Computed values

HSE06 gives MnO₂Sr₂Te₂Zn (No. 8) a computed bandgap energy of 2.6 eV.

evGW0@r²SCAN gives Ge₃Pb₃S₂Se₂Te₂ (No. 8) (on the lattice of Sn3Ge3S2Se2Te2) a computed bandgap energy of 0.5 eV.

PBEsol predicts that C₃HfNTi₃ (No. 38) (on the lattice of Ti3NbC3N) has an electron-phonon interaction constant lambda of 0.346 and a mean free path le of conduction electrons at 300 K of 10.71 nm.

HSE06 gives CdMgSe₅Zn₃ (No. 44) a computed minimum direct energy gap of 2.334 eV.

PBEsol gives ilmenite-type nickel titanate (+1.5% uniaxial strain along [1-100]) (remark: not the ground state) a net magnetization of 0.4 μB per atom. As measured, unstrained NiTiO3 (R-3) has a saturation moment per atom of 0.446 μB (in a saturating field, 1.5 K, pulsed-field magnetisation).

r2SCAN gives BaCd₂Cs₂Se₄ (No. 12) a min. Ba–1NN distance of 3.243 Å and a maximum distance from Ba to its first-shell neighbors of 3.830 Å.

PBEsol gives CaHf₂O₆Sr (No. 26) a V/N of 13 Å^3/atom.

PET-MAD-S 1.6 (machine-learned potential) predicts that GeHfP₄Sn₂ (No. 8) has a softest optical mode frequency at q = 0 (negative if unstable) of -52.28 1/cm.